Computed values

We ran HSE12+SOC on ZnHgGe$_{2}$O$_{6}$ (space group R3, #146) and found that its electron effective mass is 0.22 m_e. We ran r2SCAN on B$_{3}$N$_{2}$P (space group I-4m2, #119) ((110)-plane biaxial strain: -0.75%) and found that its lattice constant a is 2.779 Å, its lattice constant c is 11.78 Å, its density is 3.339 g/cm³, its mean distance to the nearest neighbour is 1.669 Å, its shortest distance from N to its first shell of neighbours is 1.630 Å and its longest distance from N to its first shell of neighbours is 1.636 Å. When Co2VSi3 (space group P-4m2) is calculated with r2SCAN, the lattice constant a is 3.755 Å, the lattice constant c is 5.477 Å, the density is 5.441 g/cm³, the mean distance to the nearest neighbour is 2.319 Å and the mean distance from Co to its 8 nearest neighbours is 2.324 Å. We ran PBEsol on RbPdO$_{6}$Br (space group P312, #149) and found that its theoretical smallest direct gap is 1.429 eV. When Co$_{5}$Al$_{4}$Ge (space group P4/mmm, #123) (uniaxial strain ∥ [001]: +1%) is calculated with r2SCAN, the lattice constant a is 2.840 Å, the lattice constant c is 14.24 Å, the density is 6.869 g/cm³, the mean distance to the nearest neighbour is 2.450 Å, the shortest distance from Co to its first shell of neighbours is 2.438 Å and the longest distance from Co to its first shell of neighbours is 2.905 Å. We ran BLYP on Y$_{2}$Hf$_{2}$O$_{7}$ (space group C2/m, #12) (remark: doubtful: it includes the strain energy of another functional's geometry) and found that its formation energy is -3.8 eV/atom. We ran r2SCAN on γ-TeO$_{2}$ (uniaxial strain ∥ [100]: -3.6%) and found that its lowest optical phonon at the zone centre (negative if imaginary) is 59.73 cm⁻¹, its mean electronic relative permittivity is 4.718 and its long-wavelength refractive index (mean over directions) is 2.172. Experiment gives unstrained TeO2 (alpha, tetragonal paratellurite, P41212) an electronic permittivity of 5.38 (single crystal, along c, 300 K, FT-IR reflectance). Experiment gives unstrained TeO2 (paratellurite, P41212) a refractive index of 2.41 (single crystal). We ran r2SCAN on CsZnSbBr5Cl (space group P1) and found that its density is 3.657 g/cm³, its mean distance to the nearest neighbour is 2.690 Å, its lattice constant a is 6.905 Å, its lattice constant b is 6.946 Å, its lattice constant c is 8.141 Å and its mean distance from Cl to its 2 nearest neighbours is 2.568 Å. We ran OFR2 on ScPd$_{4}$InGa$_{2}$ (space group P4/mmm, #123) and found that its density of states within about 0.2 eV of the Fermi level is 0.444 states/eV per atom. When TiHf$_{2}$O$_{6}$ (space group P-31m, #162) is calculated with r2SCAN, the volume is 12 Å³/atom. When Cs$_{3}$Rb$_{3}$H$_{3}$Br$_{2}$Cl (space group Cm, #8) is calculated with PET-MAD-S 1.6 (machine-learned potential), the formation energy is -1.2 eV/atom. We ran rMS-RPBEl on CaZrSb (space group P4/nmm) and found that its density of states within about 0.2 eV of the Fermi level is 0.327 states/eV per atom. We ran PBEsol on AgGaSe$_{2}$ (space group P3m1, #156) and found that its theoretical band gap is 0.0 eV. In experiments on AgGaSe2 (I-42d), the band gap is 1.7 eV (optical absorption edge). We ran r2SCAN on HgZnS$_{2}$ (space group Pna2$_{1}$, #33) and found that its electron effective mass is 0.12 m_e. When rock-salt AlSb (space group Fm-3m, #225) is calculated with rev-vdW-DF2, the density of states within about 0.4 eV of the Fermi level is 0.512 states/eV per atom and the highest zone-centre vibration of the computed cell is 202.3 cm⁻¹. We ran r2SCAN on Fr$_{2}$Cs$_{6}$Te$_{3}$Se (space group Fmm2, #42) and found that its theoretical smallest direct gap is 2.030 eV.